Volume, by material and method

Cs2S5 (P212121). Calculations give 31.23 Å³/atom with r2SCAN+rVV10. Measurements give 31.99 Å³/atom (diffraction).

Ge2ON2 (Cmc21). Calculations give 13.9 Å³/atom with HSE06 hybrid DFT, 13.86 Å³/atom with GGA-PBEsol, 13.53 Å³/atom with DFT-LDA, 13.82 Å³/atom with PET-OMAD-S (machine-learned potential) and 14.29 Å³/atom with GGA-PBE. Measurements give 13.68 Å³/atom (diffraction).

Mn3NiN (Pm-3m). Calculations give 11.3 Å³/atom with SevenNet-l3i5 (machine-learned potential), 10.37 Å³/atom with GGA-PBEsol and 11.34 Å³/atom with PET-OMat-S (machine-learned potential). Measurements give 11.74 Å³/atom (diffraction).

LuIrGe (Pnma). Calculations give 18.14 Å³/atom with GGA-PBE, 17.77 Å³/atom with r2SCAN meta-GGA, 17.45 Å³/atom with GGA-PBEsol and 17.57 Å³/atom with r2SCAN+rVV10. In the lab it is 17.65 Å³/atom (diffraction).